formula; symmetry; system; theory; remark; result; lab value
InAlO3; No. 167; -; MACE-MPA-0+D3(BJ) (machine-learned potential); -; "C44 86.64 GPa; Poisson's ratio (Hill) 0.365; longitudinal sound velocity vl (polycrystalline) 6.481 km s⁻¹; shear sound speed (polycrystalline) 2.992 km s⁻¹; ΘD (elastic) 465.2 K"; -
WMo3S8; No. 44; -; LDA; -; lowest ω_opt(Γ) (< 0 if imaginary) 35.98 cm⁻¹; -
corundum-type indium sesquioxide; -; -; LDA; -; atomic volume 12.6 Å³/atom; volume 12.61 Å³/atom (diffraction)
SnGeSi2O8; No. 143; at a pressure of 4 GPa; HSE06@PBE; -; calculated Eg^dir 5.011 eV; -
BiAsSe2Te; -; sheet; LDA; doubtful; valence band maximum below the vacuum level 6.04 eV; -
YRh2; Fd-3m; -; CHGNet 0.3.0 (machine-learned potential); -; atomic volume 18.1 Å³/atom; volume 17.56 Å³/atom (diffraction)
Al3BN4; No. 215; +1.2% equibiaxial strain in (001); GGA-PBEsol; -; calculated Eg^dir 3.089 eV; -
Ti3V2CN4; No. 166; -; r²SCAN+rVV10; doubtful: it includes the strain energy of another functional's geometry; formation energy -1.57 eV per atom; -
PdAu3; No. 139; -1.5% axial strain in the [001] direction; PET-OMat-S (machine-learned potential); -; atomic volume 17.2 Å³/atom; -
Be3CoO4; No. 121; -; PET-OMat-S (machine-learned potential); -; atomic volume 8.2 Å³/atom; -
SrCaMn2Bi4; No. 99; -1.2% axial strain in the [100] direction; GGA-PBE; not the ground state; "c 11.01 Å; theoretical density 7.736 g/cm^3; average nearest-neighbour interatomic distance 3.084 Å; d_min(Mn–first shell) 2.832 Å; first-shell Mn bond distance (max.) 2.846 Å; mean lateral strain ε_lat 0.421 %"; -
brookite (titania); -; +3% axial strain in the [010] direction; GGA-PBE; -; "harmonic mean of the directional hole effective masses 1.474 m_e; strain energy 5.384 meV per atom; uniaxial stress (tension positive) 5.540 GPa"; unstrained TiO2 (anatase, I41/amd): hole mass 0.8 m_e (298 K)
YNbN2S; No. 187; +0.5% axial strain in the [0001] direction; PBE0@PBE; -; calculated bandgap 1.77 eV; -
Rb4PCl; No. 187; same cell size and shape as Cs4PCl; GGA-PBEsol; -; "average nearest-neighbour interatomic distance 3.433 Å; average distance from the Rb site to the atoms in its nearest-neighbour shell 3.823 Å"; -
KInClBr; No. 99; (100) biaxial strain, ε∥ = +2%, ε⊥ = 0; GGA-PBEsol; -; "strain energy 2.862 meV per atom; average in-plane stress (σxx + σyy)/2 (tensile > 0) 1.040 GPa"; -
CuAlTi2O6; No. 146; +1.2% equibiaxial strain in (0001); GGA-PBEsol; -; lowest ω_opt(Γ) (< 0 if imaginary) 78.55 cm⁻¹; -
H4MnO2BrCl; No. 8; +1.5% axial strain in the [010] direction; r²SCAN; -; magnetic moment per atom 0.56 Bohr magnetons per atom; -
CsRbMnHgF6; I-4m2; -; HSEsol; -; magnetic moment per atom 0.30 Bohr magnetons per atom; -
lithium bismuthide; No. 225; at a pressure of 2 GPa; WC; -; calculated bandgap 0.44 eV; Li3Bi (Fm-3m) at ambient pressure: band gap 0.7 eV (thermal gap)
SnGeTe2; Pm; +1% biaxial strain in the (001) plane; PET-OMat-S (machine-learned potential); -; atomic volume 31.9 Å³/atom; -
LaH2F; No. 191; -; SevenNet-0 (machine-learned potential); -; lowest ω_opt(Γ) (< 0 if imaginary) 54.11 cm⁻¹; -
LaIr3; No. 166; at a pressure of 8 GPa; LDA; -; density of electronic states g(E) within roughly 0.4 eV on either side of the Fermi level 0.870 states/eV per atom; -
In2AlGaSb4; Pm; -; GGA-PBE; -; "theoretical density 5.090 g/cm^3; average nearest-neighbour interatomic distance 2.735 Å; cell parameter a 7.447 Å; b 4.529 Å; c 7.869 Å; lattice angle β of the conventional cell 90.05 deg"; -
HfTi3O8; No. 12; (001) biaxial strain, ε∥ = +3.6%, ε⊥ = 0; GFN1-xTB (tight binding); -; calculated Eg^dir 1.350 eV; -